[WC] FeNiAl2 [Fm-3m]: net spin moment = 0.1 μ_B/atom
[LDA] β-LiAl [Fd-3m], neutral lithium self-interstitial, 32-atom cell: density of electronic states g(E) within roughly 0.4 eV on either side of the Fermi level = 0.220 states/eV per atom
[PBEsol] TiNbGe2Si2 [C2], (100) surface, 6.4 Å film: mean NN distance = 2.570 angstrom, film thickness measured between the outermost atomic centers = 4.623 angstrom, smallest interatomic separation = 2.504 angstrom
[PBEsol] VN, (11-20) film, about 8 Å thick (remark: doubtful): density of electronic states g(E) within roughly 0.2 eV on either side of the Fermi level = 0.625 states/eV per atom
[RPBE+D3] CO2 [P3121], carbon-site germanium, 1 in 9 (remark: doubtful: it includes the strain energy of another functional's geometry): substitution energy E_sub = -2.0 eV
[PBE] monoclinic ZrO2, (001) slab, 5.3 Å film: CBM depth below vacuum = 3.1 eV; vs experimental value: ZrO2 (phase not stated): electron affinity = 2.4 eV
[r2SCAN+rVV10] ordered W0.5Mo0.5Te2 [Pmmn], two-dimensional crystal, 1 layer: valence band maximum below the vacuum level = 5.0 eV
[vdW-DF-cx] β-ZrNCl: calculated energy gap = 1.7 eV; vs experimental value: band gap = 2.5 eV